DFT results

At the PBEsol level, B2 NiSi (remark: without LO-TO splitting) shows a highest zone-center phonon of 232 cm⁻¹. In the lab, NiSi (Pnma) shows a highest zone-centre phonon of 398 cm⁻¹ (film, Raman scattering at room temperature).
According to PBEsol, Li₂ZnSnH₈ [P1̄, #2] (under 5 GPa pressure) has a density of 3.376 g/cm³, a mean distance to the nearest neighbour of 1.708 Å and a mean distance from the Sn site to its 9 nearest neighbours of 2.228 Å.
According to GFN1-xTB (tight binding), WZ AlAs has a bulk modulus of 67 GPa. As measured, AlAs (zincblende, F-43m) has a bulk modulus of 77 GPa.
According to HSE06, a sheet of GeSb2Te4 (+2% uniaxial strain along a shortest lattice vector) (remark: doubtful) has an electron affinity of 4.36 eV.
At the PBEsol level, Ti₂Nb₃VN₆ [Cm, #8] shows a magnetic moment of 0.00 μB per atom.
At the rev-vdW-DF2 level, WMoS₂Te₂ [P6̄m2, #187] shows a volume of 21.3 Å³ per atom.
According to PBEsol, BaSrHf₂O₆ [P4/mmm, #123] (biaxial ε_∥ = -0.5%, (001) plane) has a strain normal to the (001) plane of 0.230 %.
At the PBE+U level, Mg₂GeSiO₆ [R3, #146] shows a volume of 9.6 Å³ per atom.
According to LDA, Pd₂Ni₅ [R3̄m, #166] (nonmagnetic calculation) (remark: doubtful: the average over energy may be far from the value at the Fermi level itself, and can even change the other way) has a density of states within about 0.4 eV of the Fermi level of 2.029 states/eV per atom.
According to PBEsol, a sheet of HfZrS3Se has a formation energy of -1.57 eV per atom.
At the r2SCAN level, zinc-blende BP [F4̄3m, #216] shows a theoretical band gap of 1.40 eV. In experiments on BP (F-43m), the band gap is 2.0 eV (zinc blende).
At the SevenNet-0 (machine-learned potential) level, Pb2NbTaO6 [P4/mmm] shows a shear modulus (Hill average) of 53.22 GPa, a Young's modulus (Hill average) of 144.0 GPa, an elastic constant C11 of 305.7 GPa, an elastic constant C12 of 92.71 GPa, an elastic constant C13 of 94.14 GPa and an elastic constant C33 of 294.6 GPa.
At the PBE level, Mg₅ZnS₆ [R3, #146] (remark: without LO-TO splitting) shows a highest zone-center phonon of 342 cm⁻¹.
At the PET-OMat-S (machine-learned potential) level, CdZnSe₂ [P3m1, #156] (-1% [11̄00] uniaxial strain) shows a volume of 26.6 Å³ per atom.
At the PBEsol level, rock-salt InN [Fm-3m] (on the lattice of HfN) (remark: without LO-TO splitting) shows a highest zone-center phonon of 381 cm⁻¹. Experimentally, InN (F-43m) has a highest zone-centre phonon of 457 cm⁻¹ (film, Raman scattering).
According to PBE+D3(BJ), BiSbSe₄ [Cmcm, #63] (remark: doubtful: the gap is so narrow that the bands may be inverted) has an electron effective mass of 1.01 electron masses.